DFT results

formula	space group	system	theory	remark	result	lab value
Al₃GaNb₂	R-3m	-	GGA-PBEsol	without LO-TO splitting	top optical phonon 541 cm-1	-
YNaS₂	P-3m1	-	HSE06 hybrid DFT	-	calculated smallest direct gap 4.045 eV	-
AlCa₂Sr	P4/mmm	-	HSE12s	-	elastic Debye temperature 252.9 K	-
AlPO4	P21	+2.4% biaxial strain in the (001) plane	r²SCAN+D3(BJ)-ATM	-	volume 15.4 Å³/atom	unstrained AlPO4 (P3121): volume = 12.86 Å³/atom (diffraction)
Cu2SnS3	Imm2	-	BEEF-vdW	-	density of states within about 0.2 eV of the Fermi level 0.083 states/eV per atom	-
InIBr₂	Cm	-	r²SCAN+rVV10	doubtful	mean electron mass 0.42 m_e	-
Ga₂In₂NSb₃	P3m1	-	GGA-PBEsol	-	volume 26.4 Å³/atom	-
ZnLaPO	R-3m	-4.5% uniaxial strain along [11-20], other dimensions held	r2SCAN meta-GGA	-	lowest optical phonon at the zone centre (negative if imaginary) 73.28 cm⁻¹	-